DFT results

zinc tantalate (P321) by r2SCAN meta-GGA -> volume 11.5 Å³/atom [measured: ZnTa2O6 (Pbcn): volume 11.32 Å³/atom (diffraction)]
AgBa2O6W (I4/m) by r2SCAN meta-GGA -> formation energy from the elements -2.36 eV atom⁻¹
Be11PtSe12 (Fdd2) by r2SCAN meta-GGA -> crystal density 3.57 g/cm3, signed distance to the hull of all other phases (positive above) 443 meV/atom, atomization energy per atom 3.69 eV atom⁻¹
(110) Al7Cu24Sc surface (Pm-3m) by r2SCAN meta-GGA -> surface formation energy 1.75 J/m^2
SnGe9 (I-4) by r2SCAN meta-GGA -> shear modulus 50 GPa, elastic modulus (E) 121 GPa
(100) K2NiSe4Sn surface (I4/mcm), non-spin-polarized by r2SCAN meta-GGA -> E_vac − E_VBM 4.99 eV
LiScMg7Zn (P4/nmm) by r2SCAN meta-GGA -> crystal density 2.26 g/cm3, signed distance to the hull of all other phases (positive above) 54 meV/atom, atomization energy per atom 1.95 eV atom⁻¹, density of states at the Fermi energy 0.42 per eV per atom
LaNiAsO (P4/nmm) by r2SCAN meta-GGA -> shear modulus 40 GPa, elastic modulus (E) 104 GPa
As2Cd4Cs5I3Te2 (P4/mmm), Va_Te center by the study of a defect (r2SCAN+rVV10, against HSE06's band edges) -> defect formation energy for a midgap Fermi level, minimized over the allowed atomic chemical potentials 0.88 eV
Nb2O3Sr (I4/mmm) by r2SCAN meta-GGA -> crystal density 6.26 g/cm3, signed distance to the hull of all other phases (positive above) 72 meV/atom, atomization energy per atom 6.37 eV atom⁻¹, density of states at the Fermi energy 0.35 per eV per atom
CuPd6PtS8 (P-4) by r2SCAN meta-GGA -> crystal density 6.94 g/cm3, signed distance to the hull of all other phases (positive above) 22 meV/atom, atomization energy per atom 4.05 eV atom⁻¹, density of states at the Fermi energy 0.12 per eV per atom
(11-20) Be14Cu6Sc6Zn3 surface (R-3m) by r2SCAN meta-GGA -> surface formation energy 1.95 J/m^2
Ba3In2O4Y (P21/m) by r2SCAN meta-GGA -> volume 22.8 Å³/atom
GaGeSe4 (I-42m) by r2SCAN+rVV10 -> B_0 27 GPa
O25VW8 (P-1) by r2SCAN meta-GGA -> B_0 168 GPa
La2C3 (I-43d), (321) surface by r2SCAN meta-GGA (remark: perhaps lowered by a distortion) -> surface formation energy 0.89 J/m^2
AgCuMgSeSiTe3 (Pc) by r2SCAN+rVV10 -> formation energy from the elements -0.38 eV atom⁻¹
(100) Ag24BiO32P7 surface (I23) by r2SCAN meta-GGA -> surface formation energy 0.49 J/m^2
Y2BeTe4 (Pnma), neutral Y vacancy, Y-rich by r2SCAN+rVV10 -> formation energy 6.52 eV
Al2AsP (I-42d) by HSE06 hybrid DFT -> calculated minimum direct band gap 2.14 eV
As4Ni3Zr3 (I-43d) by r2SCAN+rVV10 -> crystal density 7.81 g/cm3, signed distance to the hull of all other phases (positive above) 10 meV/atom, atomization energy per atom 5.46 eV atom⁻¹
alpha-tungsten trioxide (P4/ncc), element: O by r2SCAN+U -> E_f(V_O) at the surface 4.03 eV
(031) SiTi2 surface (Immm) by r2SCAN meta-GGA -> E_vac − E_F 4.35 eV
PtSbTe (Pnma) by a learned potential, on a structure that the potential relaxed and DFT didn't -> MLIP-relaxed volume (no DFT relaxation) 23.80 Å³/atom, formation energy from a machine-learning potential on its own relaxed structure without DFT relaxation -0.394 eV atom⁻¹, MLIP energy above competing phases (MLIP-relaxed structure, no DFT relaxation) 91 meV/atom
tolovkite (IrSSb) by r2SCAN+rVV10 -> crystal density 10.34 g/cm3, signed distance to the hull of all other phases (positive above) -118 meV/atom, atomization energy per atom 5.05 eV atom⁻¹ [measured: density 10.5 g/cm³ (tolovkite, calculated from X-ray cell)]
Al2MoSi2Ti (C2) by r2SCAN meta-GGA -> volume 14.6 Å³/atom
B4In3K2N4SbSr (P3m1) by r2SCAN meta-GGA -> crystal density 3.56 g/cm3, atomization energy per atom 4.74 eV atom⁻¹, density of states at the Fermi energy 0.101 per eV per atom
(001) Co2Sn13 surface (P-1), non-spin-polarized by r2SCAN meta-GGA -> E_vac − E_F 4.12 eV
zirconium silicon telluride (P4/nmm) by r2SCAN meta-GGA -> formation energy from the elements -0.90 eV atom⁻¹
TiIrGa5 (P4/mmm), (100) surface, another cut by r2SCAN meta-GGA -> surface formation energy 0.94 J/m^2
GaAl3N4 (P3m1) by r2SCAN meta-GGA -> B_0 208 GPa
Hf2ON2 (P1) by r2SCAN meta-GGA -> calculated band gap 2.35 eV